Simulation summary

Task: estimate the r²SCAN result for a neutral Sb-on-Ag antisite (6-fold site) in LaAg3Sb2 (P-3m1) (36-atom cell, from the pure elements).
Answer: formation energy 1.93 eV

Q: What does HSE give for a (100)-oriented surface of BaCoNiP$_{2}$ (barium cobalt nickel phosphide) (I-4m2, tetragonal) (7.6 Å thick film)?
A: The calculated band gap is 0.00 eV.

Task: estimate the r²SCAN result for Ag incorporated on the Ti sublattice (Ag$_{Ti}$) in cubic Laves phase TiCr$_{2}$ (x_Ag = 12.5%).
Answer: lattice constant a 6.810 Å, mean distance from the doped site to its 16 nearest neighbours 2.874 Å and change in volume per atom 0.102 %

Q: What does r2SCAN+rVV10 give for a (110)-oriented surface of Hf-Ta-Mo compound HfTa$_{5}$Mo$_{4}$ (P4/mmm, tetragonal) (9.1 Å thick film)?
A: The density of states within about 0.2 eV of the Fermi level is 0.769 states/eV per atom.

Task: estimate the r2SCAN+D3(BJ) result for a 2D slab of vanadium oxydibromide (Immm, orthorhombic) (2-layer).
Answer: magnetic moment 0.25 μB/atom

Q: What does HISS give for the NaFeGe$_{2}$O$_{6}$(001) surface (C2/c, monoclinic) (10.5 Å thick film) (remark: not the ground state)?
A: The calculated band gap is 2.64 eV.

Task: estimate the DFT-LDA result for ordered Si$_{3.5}$Ge$_{1.5}$C$_{2}$ (P1, triclinic).
Answer: density of states within about 0.4 eV of the Fermi level 0.105 states/eV per atom

Task: estimate the HSE result for a (100)-oriented surface of Pt-Ni compound PtNi$_{2}$ (C2/m, monoclinic) (7.7 Å thick film) (remark: doubtful: it includes the strain energy of another functional's geometry).
Answer: surface energy 1.57 J/m2

Q: What does vdW-DF3-opt2 give for Ba$_{2}$AuSe (barium gold selenide) (Cmcm, orthorhombic) (remark: doubtful: it includes the strain energy of another functional's geometry)?
A: The formation energy is -1.39 eV/atom.

Q: What does HSE give for In$_{3}$Ga$_{2}$P$_{3}$Sb$_{2}$ (Cm, monoclinic)?
A: The lattice constant a is 13.99 Å, the lattice constant b is 4.226 Å, the lattice constant c is 10.34 Å, the density is 5.103 g/cm³, the mean distance to the nearest neighbour is 2.510 Å and the β of the conventional cell is 119.1 °.

Task: estimate the GGA-PBEsol result for YSc$_{2}$Te$_{4}$ (yttrium scandium telluride) (C2/m, monoclinic).
Answer: elastic Debye temperature 226.1 K

Task: estimate the GGA-PBEsol result for Cs$_{2}$HgTe$_{2}$ (cesium mercury telluride) (Ibam, orthorhombic).
Answer: formation energy -0.81 eV/atom

Task: estimate the HSE result for a (001)-oriented surface of TiVO$_{4}$ (titanium vanadium oxide) (C2/m, monoclinic) (12.3 Å thick film).
Answer: surface energy 0.67 J/m2

Task: estimate the r²SCAN result for the Ru-Pt compound RuPt$_{2}$ (I4/mmm, tetragonal).
Answer: density of states within about 0.4 eV of the Fermi level 1.293 states/eV per atom

Task: estimate the HSE result for Sb incorporated on the Se sublattice (Sb$_{Se}$) (site 1 of 2) in a sheet of ReSeTe (1 in every 12 substituted) (remark: doubtful: the k-mesh, or the interpolation on it, may be too coarse).
Answer: work function 4.86 eV

Task: estimate the r2SCAN+D3(BJ) result for a neutral O vacancy (3-fold site) in Cs2ZrO3 (Cmcm) (36-atom cell, from the pure elements).
Answer: formation energy 6.08 eV

Q: What does r²SCAN give for TiNbRu2 (P4/mmm)?
A: The formation energy is -0.54 eV/atom.

Task: estimate the GGA-PBEsol result for Sr2PdO3 (Immm).
Answer: volume 14.8 Å³/atom
Experimentally, Sr2PdO3 (Immm) has a volume of 15.10 Å³/atom (diffraction).

Task: estimate the HSE result for a neutral Ge-on-Sb antisite in Au2GeSb (R-3m) (28-atom cell).
Answer: density of states within about 0.4 eV of the Fermi level 0.396 states/eV per atom

Q: What does r²SCAN give for lithium metatitanate (C2/c, monoclinic)?
A: The volume is 8.6 Å³/atom.

Task: estimate the r²SCAN result for Te incorporated on the Mo sublattice (Te$_{Mo}$) in cubic perovskite BaMoO$_{3}$ (1 in every 8 substituted).
Answer: lattice constant a 4.074 Å and change in volume per atom 2.721 %

Q: What does OFR2 give for neutral interstitial Ar (Ar$_{i}$) in Sc-Ni-Al compound Sc$_{3}$NiAl$_{5}$ (P31m, trigonal) (27-atom supercell, elemental reference states) (remark: doubtful: it includes the strain energy of another functional's geometry)?
A: The formation energy is 6.26 eV.

Q: What does r²SCAN give for a neutral Al antisite on the As site (Al$_{As}$) in InAl$_{4}$AsSb$_{4}$ (R3m, rhombohedral) (70-atom host supercell)?
A: The mean outward shift of the defect site's first shell of neighbours is 0.043 Å and the largest shift of a host atom is 0.129 Å.

Task: estimate the HSE result for a neutral Hg vacancy defect (v$_{Hg}$) in a sheet of mercuric iodide (24-atom host supercell) (remark: doubtful).
Answer: electron affinity 4.47 eV

Q: What does MN15-L give for B substituting for C in CdFeC2O6 (R-3) (1 in 8)?
A: The net spin moment of the cell is 13 μB and the largest spin moment on one atom is 3.967 μB.

Q: What does MACE-MPA-0 (machine-learned potential) give for neutral interstitial H (H$_{i}$) in Pd$_{3}$CuO$_{6}$ (palladium copper oxide) (R3, rhombohedral) (40-atom supercell, elemental reference states)?
A: The formation energy is -0.69 eV.

Q: What does PET-OMAD-S (machine-learned potential) give for In5GaN3PAs2 (Cm)?
A: The bulk modulus is 84 GPa.

Task: estimate the GGA-PBEsol result for ordered AlSb$_{0.5}$P$_{0.5}$ (I-42d, tetragonal).
Answer: calculated band gap 0.66 eV

Task: estimate the r2SCAN+rVV10 result for Sn incorporated on the Fe sublattice (Sn$_{Fe}$) (12-fold site) in Fe-Al compound Fe$_{5}$Al$_{8}$ (I-43m, cubic) (1 in every 10 substituted).
Answer: density of states within about 0.4 eV of the Fermi level 0.394 states/eV per atom, spin polarisation near the Fermi level -30.89 %, net spin moment of the cell 14.13 μB and largest spin moment on one atom 2.091 μB

Task: estimate the r²SCAN result for Br incorporated on the I sublattice (Br$_{I}$) in a sheet of calcium iodide (1 in every 24 substituted).
Answer: electron affinity 2.66 eV

Q: What does r2SCAN+SOC give for neutral interstitial H (H$_{i}$) in ordered In$_{0.75}$Al$_{0.25}$P (R-3m, rhombohedral) (32-atom host supercell)?
A: The density of states within about 0.4 eV of the Fermi level is 0.301 states/eV per atom.

Q: What does r²SCAN give for L12 PtCu$_{3}$?
A: The lattice constant a is 3.687 Å, the density is 12.78 g/cm³, the mean distance to the nearest neighbour is 2.607 Å and the mean distance from Pt to its 12 nearest neighbours is 2.607 Å.
As measured, it has a = 3.68 Å (cP4).